Computed values

formula  symmetry  system  functional  remark  result  expt.
CH₇P₇O₄  Pc  -  HISS  -  calculated Eg (direct) 2.643 eV; harmonic mean of the directional hole effective masses 1.528 m0  -
HgLaSbS  R3̄m  ε_biax = -3.6% in the (0001) plane  r2SCAN+D3(BJ)  -  calculated Eg (direct) 0.205 eV  -
gallium indium aluminum nitride GaIn₃AlN₅  R3m  fixed ScIn₃AlN₅ cell  r2SCAN-L  doubtful: the gap is so narrow that the bands may be crossed or inverted  calculated Eg (direct) 0.114 eV  -
LuAsO4  I41/amd  -  HSE06  -  calculated Eg (direct) 5.912 eV; median of the optical transition energies 12.45 eV  -
Sn₃STe₂  Cm  -  HSE06  -  calculated Eg (direct) 0.365 eV; harmonic mean of the directional hole effective masses 0.081 m0  -
copper aluminum selenide CuAlSe₂  Cm  fixed CuAlS₂ cell  GAM  doubtful: the gap is so narrow that the bands may be crossed or inverted  calculated Eg (direct) 0.067 eV  unstrained CuAlSe2 (I-42d): band gap 2.67 eV (295 K)
NiCs₂BrCl₅  I4mm  biaxially strained by +2.4% in the (001) plane, cell otherwise fixed  rSCAN  -  calculated Eg (direct) 0.831 eV  -
C₈H₁₂  C2/c  -  non-SCC DFTB+LJ (tight binding)  -  calculated Eg (direct) 10.47 eV  -
wolframite-type WMgO₄  P2/c  ε_biax = +0.5% in the (001) plane  r²SCAN  -  calculated Eg (direct) 3.799 eV  unstrained WMgO4 (wolframite, monoclinic, P2/c): band gap 4.06 eV
Al2Ga2SSe5  Cm  -  HSE06+D3(BJ)  -  calculated Eg (direct) 1.367 eV  -
cadmium zinc oxide CdZn₇O₈  P3m1  -  r2SCAN50  -  calculated Eg (direct) 4.886 eV  -
GaSF  Amm2  -  HSEsol  -  calculated Eg (direct) 3.776 eV  -
Sn₂TiSSe₅  P3m1  -  SCAN  -  calculated Eg (direct) 0.593 eV  -
C₅H₅BO₄  P2₁/c  ε_biax = +1.2% in the (001) plane  r2SCAN+D3(BJ)-ATM  -  calculated Eg (direct) 2.777 eV  -
Al₆InP₂As₅  Imm2  -  HSE06  -  calculated Eg (direct) 2.007 eV  -
HgAg₂SiSe₄  I4̄2m  -  TPSS  doubtful: the gap is so narrow that the bands may be crossed or inverted  calculated Eg (direct) 0.191 eV  -
zirconium niobium oxide ZrNb₃O₆  R3̄  -  evGW0@r2SCAN  -  calculated Eg (direct) 2.327 eV  -
CSe2  Pa-3  at 1 GPa  HSE06+D3  -  calculated Eg (direct) 3.295 eV; enthalpy difference with respect to the R3̄c structure 0.130 meV per atom  -
SnAsO₄F  C2/m  -  r²SCAN  -  calculated Eg (direct) 3.018 eV  -
Cd₂HgSSe₂  Cm  -  HSE06  -  calculated Eg (direct) 1.027 eV; harmonic mean of the directional hole effective masses 0.229 m0; polycrystalline shear modulus in the Voigt-Reuss-Hill approximation 17.12 GPa; Young's modulus (Voigt–Reuss–Hill average) 46.39 GPa; Poisson's ratio (Hill) 0.355; aggregate compressional wave velocity VP 3.530 km s⁻¹  -
Ag₂GeS₃  Cc  ε_biax = +1.5% in the (001) plane  MN15  -  calculated Eg (direct) 3.115 eV  unstrained Ag2GeS3 (Cmc21): smallest direct gap 2.13 eV (powder, UV-vis diffuse reflectance)
vanadium cobalt silicide VCoSi  R3̄m  -  HISS+SOC  -  calculated Eg (direct) 1.150 eV; harmonic mean of the directional hole effective masses 0.737 m0  -
Ga₄AlNP₄  R3m  -  HSE06  -  calculated Eg (direct) 0.920 eV  -
GeBiTe₃  R3̄  -  LDA  -  calculated Eg (direct) 0.322 eV  -